compound & symmetry & lab value & theory & formation energy [eV per atom] \\
\hline
Rb3Au3Bi2 intermetallic & R-3m & - & r2SCAN & -0.44 \\
manganese nickel platinum antimonide (Mn2NiPtSb2) & Amm2 & - & r2SCAN & -0.19 \\
lutetium bismuth oxide (LuBiO3) & P4/nmm & - & r2SCANh & -2.50 \\
cesium lithium vanadium chloride (CsLiV2Cl6) & P-6m2 & - & r2SCAN+rVV10 & -1.91 \\
sodium titanium oxide (Na2TiO3) & Cc & Na2TiO3 (phase not stated): formation enthalpy -1576.1 kJ/mol, or -2.7226 eV/atom (298 K) & r2SCAN & -2.59 \\
potassium fluoride (KF) & Fm-3m & formation enthalpy -568.9 kJ/mol (298 K) & r2SCAN+U+rVV10 & -2.95 \\
Rb2ThI4Cl2 & I4/mmm & - & r2SCAN+rVV10 & -1.86 \\
CaNi2Rh3 & P6/mmm & - & PBE & -0.13 \\
W2Al intermetallic & I4/mmm & - & PBE & 0.02 \\
lithium iron gallium oxide (Li2FeGaO4) & I-42m & - & r2SCAN & -2.02 \\
cesium lead oxide (Cs2Pb2O3) & I213 & - & PBE & -1.22 \\
BaCmF6 & C2 & - & r2SCAN & -3.76 \\
lead europium telluride (Pb3Eu2Te5) & I4/mmm & - & r2SCAN+rVV10 & -1.07 \\
LiSbF6 & P-31c & - & PBE & -2.49 \\
SeO2 & Pbcm & SeO2 (tetragonal, P42/mbc): formation enthalpy -225.4 kJ/mol, or -0.7787 eV/atom (298.15 K) & r2SCAN+rVV10 & -0.72 \\
UAu2Bi7 intermetallic & P4/nmm & - & r2SCAN & -0.07 \\
BaYCuFeO5 & P4mm & - & r2SCAN & -2.44 \\
U3P2S2 & I-4 & - & r2SCAN & -1.55 \\
Mo2Al3 intermetallic & P-3m1 & - & r2SCAN & -0.02 \\
KTlH4 & I41/a & - & r2SCAN & 0.07 \\
GePN3 & P21 & - & r2SCAN & -0.28 \\
Zr2BS MAX phase & - & - & r2SCAN & -1.38 \\
CdNi2TeO6 & R3 & - & r2SCAN+U & -1.30 \\
BaB2C4 & Ama2 & - & r2SCAN & -0.30 \\
rubidium mercury selenide (Rb2HgSe2) & Ibam & - & r2SCAN+rVV10 & -0.99 \\
Ag2BeSiS4 & I-4 & - & r2SCAN & -0.66 \\
ScV2B2O & Cmmm & - & PBE & -1.39 \\
manganese cobalt boride (MnCo2B) & Cmcm & - & r2SCAN & -0.26 \\
Bi2O2Se & P-3m1 & Bi2O2Se (I4/mmm): formation enthalpy -438 kJ/mol, or -0.907 eV per atom (give or take 0.035, at 298 K, from decomposition pressures) & HSE06+D3 & -0.92 \\
barium strontium chloride (Ba2SrCl6) & Immm & - & r2SCAN+rVV10 & -2.98 \\
Cs3MnO4 & P21/m & - & r2SCAN+U & -1.77 \\
sodium palladium telluride (Na2PdTe) & P63/mmc & - & PBE & -0.56 \\